DFT results

r2SCAN predicts that a neutral barium vacancy in Ba-Pt compound BaPt [#194] has a change in total supercell magnetisation on introducing a vacancy of 0.00 Bohr magnetons.
PBEsol predicts that rock-salt LaTe has a formation energy of -1.60 eV atom⁻¹. In experiments on it, the formation enthalpy is -279.2 kJ/mol (298 K, Knudsen effusion mass spectrometry).
r2SCAN predicts that the Mg-Pt-Zn-Sn compound Mg$_{32}$Pt$_{16}$ZnSn$_{15}$ [#42] has a volumetric mass density of 7.69 g cm⁻³, an energy relative to competing phases of 12 meV/atom, an E$_{coh}$ of 3.67 eV atom⁻¹ and a DOS at the Fermi level of 0.15 per eV per atom.
r2SCAN gives scandium gallium nitride (Sc$_{3}$GaN) [#221] a volumetric mass density of 4.35 g cm⁻³, an E$_{coh}$ of 5.23 eV atom⁻¹ and a DOS at the Fermi level of 0.436 per eV per atom.
r2SCAN predicts that an isolated Pt solute atom in Co-Ru compound Co$_{25}$Ru$_{4}$ [#217] has a dilute heat of solution of Pt of -0.56 eV, an enthalpy of dissolution per Pt atom at saturation of -0.09 eV and a relaxation volume of the Pt solute of 4.0 Å^3.
r2SCAN gives the Mn-Fe-In compound Mn$_{4}$Fe$_{3}$In$_{2}$ [#2] a net magnetic moment μ of 0.00 μ_B/atom.
HSE06 gives Zn$_{3}$TeS$_{2}$ [#9] a calculated band gap of 2.50 eV.
r2SCAN, without spin-orbit coupling, over all directions predicts that double perovskite Ba2YSbO6 [Fm-3m] has a conduction-band effective mass of 0.44 m0.
r2SCAN+rVV10 gives the Mg-Sn compound MgSn$_{3}$ [#221] a B$_{0}$ of 53 GPa.
r2SCAN+rVV10 predicts that the (110) face of Cd$_{5}$SeS$_{4}$ [#36] has a surface energy σ of 0.53 J/m2.
r2SCAN gives Ni$_{8}$As$_{2}$P [#12] a calculated band gap of 0.00 eV.
r2SCAN predicts that hafnium tin boride (Hf$_{5}$Sn$_{3}$B) [#193] has a formation energy of -0.59 eV atom⁻¹.
a search for surface states (r2SCAN) predicts that CdAl4As4S [Pmn21] has a calculated surface electronic gap from a semilocal exchange-correlation functional of 1.94 eV.
RPBE predicts that the (111) surface of Co3Pt [Pm-3m] (slab: large) has a RPBE ΔE$_{ads}$(*H) of -0.40 eV, a RPBE ΔE$_{ads}$(*S) of -1.56 eV and a hydrogen adsorption energy minus sulfur adsorption energy calculated with the RPBE functional of 1.16 eV.
r2SCAN gives the (110) surface of B2 NiAl [Pm-3m] (no spin) an electron work function of 4.84 eV. Experimentally, the (110) surface of NiAl (Pm-3m) has a work function of 4.81 eV (CsCl structure (B2), (110) face, photoemission low-energy cutoff).
r2SCAN gives the (111) surface of YRh3C [Pm-3m] (remark: on (111), next to Rh and Y) an E$_{FS}$(H$_{2}$ dissociation, adjacent fragments, r²SCAN) of -2.07 eV.
r2SCAN gives dysprosium hafnium oxide (Dy$_{2}$HfO$_{5}$) [#63] a B$_{0}$ of 158 GPa.
the study of adsorption in HSE06 (starting from r2SCAN's structures) predicts that the (10$\bar{1}$2) face of Ho$_{3}$P$_{2}$Se [#164] has an E$_{ad}$ of H using HSE06 of 0.25 eV.
r2SCAN gives the (130) face of titanium sulfide (Ti$_{3}$S) [#63] an electron work function of 3.82 eV.
r2SCAN predicts that Ni2HfGe [Cmcm] has a modulus of elasticity in shear of 71 GPa and an E of 189 GPa.
RPBE gives the (221) face of Pd-Ag compound Pd$_{3}$Ag$_{5}$ [#65] a RPBE ΔE$_{ads}$(*O) of 1.83 eV.
HSE06 gives calcium indium oxide (CaIn$_{2}$O$_{4}$) [#227] a net magnetic moment μ of 0.00 μ_B/atom.
r2SCAN predicts that the (10$\bar{1}$2) face of titanium cadmium nitride (Ti$_{2}$CdN) [#194] has an electron work function of 3.58 eV.
r2SCAN predicts that a hydrogen interstitial in AlSiCN [#156] has an E$_{b}$ of one added H atom of -2.68 eV, a ΔV on adding one H atom of 2.1 Å^3 and a Δμ$_{tot}$ of the cell upon incorporation of a single H atom of 1 Bohr magnetons.